Calculated properties

Tl8Sn8SbP7S32 (space group P1)
functional: HSEsol
V/N: 25.0 Å³ per atom

AgPt4Tb (space group #216)
functional: DFT (r2SCAN)
V/N: 17.7 Å³ per atom

ZnBe2S3 (space group Fdd2)
functional: DFT (r2SCAN)
V/N: 16.0 Å³ per atom

Pt2Ge3 (space group #62)
functional: DFT (r2SCAN)
V/N: 17.6 Å³ per atom

Cr2VB4 (space group #71), NSP calculation
functional: DFT (r2SCAN)
V/N: 8.0 Å³ per atom

Y31HfAg32 (space group Im-3m)
functional: DFT (r2SCAN)
V/N: 23.7 Å³ per atom

MAB phase AlMn2B2
functional: DFT (r2SCAN)
V/N: 9.6 Å³ per atom
experimental value: volume 9.35 Å³/atom (diffraction)

Ga5As3Te3 (space group #25)
functional: r²SCAN+rVV10
V/N: 26.2 Å³ per atom